Computed values

| formula | symmetry | system | experiment | theory | remark | result |
|---|---|---|---|---|---|---|
| C₈H₁₂Cl₄N₄O₂V₂ | P1̄, No. 2 | - | - | optB88-vdW+U | - | net moment 0.06 μB per atom |
| Pt5InAl4 | P4/mmm | - | - | HSE06 | - | density of states within about 0.2 eV of the Fermi level 0.218 states/eV per atom |
| Ti4Mo3 | Cm | - | - | r²SCAN | - | shortest distance from Mo to its first shell of neighbours 2.584 Å; longest distance from Mo to its first shell of neighbours 3.358 Å |
| K2SnSeTe | P21/m | - | - | r²SCAN | - | computed smallest direct gap 1.331 eV |
| Co₂In | C2/m, No. 12 | - | - | MACE-MPA-0 (machine-learned potential) | - | lowest optical phonon at the zone centre (negative if imaginary) 66.99 cm⁻¹ |
| Mo₃Rh | Pm3̄n, No. 223 | - | - | RPA@r2SCAN | doubtful: it includes the strain energy of another functional's geometry | energy of formation 0.00 eV per atom |
| In2Ga5N6Sb | R3m | - | - | GGA-PBEsol | - | computed band gap 0.00 eV |
| LaScAl2O6 | P-3m1 | +1% uniaxial strain along [11-20] | - | GGA-PBEsol | - | median energy of the optical transitions 8.698 eV; energy relative to the unstrained cell 0.414 meV/atom; uniaxial stress, positive in tension 1.225 GPa |
| Ru₃PtNiAl₅ | P4mm, No. 99 | - | - | HSE06 | - | volume 13.1 Å³ per atom |
| Ba₄Bi₂Se | I4/mmm, No. 139 | - | - | HSE06 | - | density 5.265 g/cm³; mean distance to the nearest neighbour 3.226 Å; lattice constant a 5.980 Å; lattice constant c 18.45 Å; mean distance from the Se site to its 5 nearest neighbours 3.059 Å |
| IrNiAg₂Al₆ | Amm2, No. 38 | - | - | GGA-PBEsol | - | energy of formation -0.30 eV per atom |
| ordered CrSeCl₀.₅I₀.₅ | Pmm2, No. 25 | +3% biaxial strain in the (001) plane | - | PBEsol+DMFT | - | largest lasting moment of a d shell in the paramagnet 3.305 μB; largest instantaneous moment of a d shell 3.502 μB |
| MnZn3Te4 | R3m | spins up-up-down | - | GGA-PBEsol | - | net moment 0.21 μB per atom |
| HfAlIr2 | Fm-3m | - | - | r2SCAN+rVV10 | - | volume 15.5 Å³ per atom |
| In2S2Se | R-3m | - | - | PET-MAD-S 1.6+D3(BJ) (machine-learned potential) | - | lowest optical phonon at the zone centre (negative if imaginary) -51.14 cm⁻¹ |
| Sb | C2/m | - | Sb (R-3m): bulk modulus = 39.8 GPa | vdW-DF | - | bulk modulus 23 GPa |
| AgCdSeF | P4/nmm, No. 129 | - | - | TM | - | energy of formation -0.96 eV per atom |
| orthorhombic CdP₂ | - | +1% biaxial strain in the (100) plane | unstrained CdP2 (Pna21): volume = 23.07 Å³/atom (diffraction) | PET-MAD-S 1.6 (machine-learned potential) | - | volume 23.6 Å³ per atom |
| Pb₇STe₆ | R3̄m, No. 166 | at 4 GPa | - | r²SCAN | - | change in volume -7.395 % |
| VSTe | P2/m, No. 10 | - | - | r²SCAN | doubtful: it includes the strain energy of another functional's geometry | energy of formation -0.73 eV per atom |
| Mn₇Fe | Fm3̄m, No. 225 | - | - | PBEsol+SOC | - | computed band gap 0.00 eV |
| Mo₅Ru₃Ni₂ | Cm, No. 8 | - | - | r2SCAN+rVV10 | - | volume 13.9 Å³ per atom |
| PbNbO₃ | Pm3̄m, No. 221 | - | - | GGA-PBEsol | - | energy of formation -2.10 eV per atom |
| Ba₃Cu₄Sb₄ | C2/m, No. 12 | at 4 GPa | - | GGA-PBEsol | - | density of states within about 0.4 eV of the Fermi level 0.256 states/eV per atom |